DFT results

formula, space group, functional, result, experiment
SnZn2SiAs4, "I-4, tetragonal", r2SCAN+rVV10, calculated Eg (direct) 1.03 eV, -
TiCa2O4, "Pbam, orthorhombic", HSE06 hybrid DFT, calculated Eg (direct) 4.41 eV; volumetric mass density 3.77 g cm⁻³; E_compound − E_competing phases 73 meV per atom, -
Ga2AgNaO4, "P2_1, monoclinic", HSE06 hybrid DFT, calculated Eg (direct) 2.71 eV; calculated energy gap including spin-orbit interaction 2.51 eV; volumetric mass density 5.12 g cm⁻³; E_compound − E_competing phases 20 meV per atom, -
Si3N4, C2/m, HSE06 hybrid DFT, calculated Eg (direct) 4.96 eV, "Si3N4 (cubic spinel, Fd-3m): band gap 4.8 eV (powder, soft X-ray absorption and emission spectroscopy)"
In2Na2Te3, "C2/m, monoclinic", r2SCAN meta-GGA, calculated Eg (direct) 1.30 eV; calculated energy gap including spin-orbit interaction 1.20 eV, -
HfCuKS3, "Cmcm, orthorhombic", HSE06 hybrid DFT, calculated Eg (direct) 1.68 eV, "band gap 1.7 eV (powder, diffuse reflectance)"
La3AgSnS7, P63, HSE06 hybrid DFT, calculated Eg (direct) 3.08 eV; calculated energy gap including spin-orbit interaction 2.94 eV, -
Sc2Ba3O5Cl2, "I4/mmm, tetragonal", HSE06 hybrid DFT, calculated Eg (direct) 5.48 eV, -
WSc2O6, "P2/c, monoclinic", r2SCAN+U, calculated Eg (direct) 3.77 eV; calculated energy gap including spin-orbit interaction 3.67 eV, -
LiAs4S6I, P-31m, HSE06+D3, calculated Eg (direct) 2.64 eV; calculated energy gap including spin-orbit interaction 2.26 eV; volumetric mass density 3.61 g cm⁻³; E_compound − E_competing phases 78 meV per atom, -
cubic Mg3N2, -, HSE06 hybrid DFT, calculated Eg (direct) 2.75 eV, band gap 2.8 eV
Al4ScY3O12, "Pm, monoclinic", HSE06 hybrid DFT, calculated Eg (direct) 6.71 eV, -
Au2SrF8, "P2/c, monoclinic", r2SCAN+rVV10, calculated Eg (direct) 2.79 eV, -
GdNaCs2HF5, "I4mm, tetragonal", HSE06 hybrid DFT, calculated Eg (direct) 5.75 eV, -
In8Te12S3, "C2/c, monoclinic", HSE06 hybrid DFT, calculated Eg (direct) 1.64 eV, -
MnPO4, "C2/c, monoclinic", r2SCAN+U, calculated Eg (direct) 1.40 eV, -
LaAl3O6, C2/c, HSE06 hybrid DFT, calculated Eg (direct) 5.79 eV; calculated energy gap including spin-orbit interaction 5.74 eV; volumetric mass density 4.01 g cm⁻³; E_compound − E_competing phases 83 meV per atom, -
BiO4N, "Cmme, orthorhombic", HSE06 hybrid DFT, calculated Eg (direct) 3.26 eV; calculated energy gap including spin-orbit interaction 2.88 eV, -
ZnCN2, P4122, HSE06 hybrid DFT, calculated Eg (direct) 4.40 eV, -
Mg3CuYS5, "Pnnm, orthorhombic", HSEsol, calculated Eg (direct) 2.47 eV; volumetric mass density 3.60 g cm⁻³; E_compound − E_competing phases 41 meV per atom, -
W4V8Hf7PtO48, "P1, triclinic", HSE06 hybrid DFT, calculated Eg (direct) 3.66 eV, -
TcKO4, "Pbcn, orthorhombic", HSE06 hybrid DFT, calculated Eg (direct) 4.75 eV, -
Hf3YN5, "Cm, monoclinic", r2SCAN meta-GGA, calculated Eg (direct) 1.48 eV, -
Cs2SrTi2O6, I4/mmm, r2SCAN meta-GGA, calculated Eg (direct) 2.35 eV, -